Calculated properties

crystal	space group	system	theory	remark	result	experiment
scandium copper oxide Sc3CuO	#63	pressure: 6 GPa	MACE-MPA-0 (machine-learned potential)	-	average volume per atom 15.3 Å³ per atom	-
cobalt palladium arsenide CoPdAs	#216	-	WC	-	density of states within about 0.2 eV of the Fermi energy 0.838 states/eV per atom; mean Fermi speed 3.048 10⁵ m/s	-
silver mercury gallium sulfide AgHg2GaS4	#121	-	GGA-PBEsol	-	formation energy from the elements -0.37 eV per atom	-
rock-salt HgTe	Fm-3m	at 4 GPa	WC	-	average volume per atom 25.7 Å³ per atom	HgTe (F-43m) at ambient pressure: volume = 33.50 Å³/atom (diffraction)
hafnium tantalum telluride Hf2TaTe6	#12	-	HSE06+D3(BJ)	-	average volume per atom 27.3 Å³ per atom	-
Mn2RuC6P6	#162	-	MACE-MPA-0 (machine-learned potential)	-	average volume per atom 17.8 Å³ per atom	-
beta-uranium disilicide	#191	(10-10) plane strained biaxially by +3%, remaining dimensions unchanged	GGA-PBEsol	-	net spin moment 0.59 μ_B/atom	-
FePt5 intermetallic	#12	-	PET-OMat-S (machine-learned potential)	without LO-TO splitting	highest phonon wavenumber at q = 0 (without LO–TO splitting) 204 cm⁻¹	-
Sc4ZrAg5 intermetallic	#123	-	GGA-PBEsol	-	calculated electronic band gap 0.00 eV	-
magnesium cobalt gold boride MgCoAu2B	#123	keeping the MgCoCu2B lattice	HSE	-	density of states within about 0.2 eV of the Fermi energy 0.197 states/eV per atom; spin polarization near the Fermi level 1.85 %; maximum local spin moment 1.558 μB	-
SmCoSn intermetallic	#129	-	GGA-PBEsol	-	density of states within about 0.2 eV of the Fermi energy 4.904 states/eV per atom; spin polarization near the Fermi level 84.81 %; maximum local spin moment 5.454 μB	-
molybdenum chromium silicide Mo4CrSi3	#140	biaxially strained by -1% in the (100) plane	MACE-MPA-0 (machine-learned potential)	-	strain energy Es 3.786 meV atom⁻¹; average in-plane stress (σxx + σyy)/2 (tensile > 0) -4.537 GPa	-